Crystal  Symmetry  lab value  Method  Remark  Highest optical phonon frequency at Γ [1/cm]
CsCl-type thallium(I) bromide  -  zone-centre TO phonon 43 cm⁻¹ (infrared reflectivity oscillator fit)  r2SCANh  without LO-TO splitting  33
rock-salt silver bromide  -  highest zone-centre phonon 79 cm⁻¹ (290 K, far-infrared reflection)  DFT-PBE  without LO-TO splitting  68
RbClO3  R3m  -  r2SCAN+D3  without LO-TO splitting  946
spinel mercury chromium sulfide  -  -  r2SCAN, harmonic  without LO-TO splitting  382
cubic silver molybdate (Ag₂MoO₄)  #227  highest zone-centre phonon 872 cm⁻¹ (powder, 295 K, micro-Raman)  r2SCAN+D3  D3 may have made this false; without LO-TO splitting  869
sulvanite Cu₃VS₄  -  -  DFT-HSE06  without LO-TO splitting  463
T′-phase neodymium cuprate  -  highest zone-centre phonon 510 cm⁻¹ (single crystal, 300 K, infrared reflectance)  DFT (LDA)  without LO-TO splitting  530
chalcopyrite zinc germanium phosphide  -  highest zone-centre phonon 399 cm⁻¹ (optical phonon spectroscopy)  BLYP  without LO-TO splitting  347
spinel zinc cobaltite  -  ZnCo2O4 (Fd-3m): highest zone-centre phonon 717.8 cm⁻¹ (film, resonance Raman)  DFT-PBEsol  without LO-TO splitting  698
rock-salt calcium sulfide  #225  highest zone-centre phonon 229 cm⁻¹ (single crystal, infrared reflection)  PBE+D3  without LO-TO splitting  235
rock-salt barium oxide  #225  highest zone-centre phonon 146 cm⁻¹ (infrared TO mode)  rev-vdW-DF2  without LO-TO splitting  101
rock-salt sodium fluoride  -  highest zone-centre phonon 250.5 cm⁻¹  r2SCAN+D4  without LO-TO splitting  265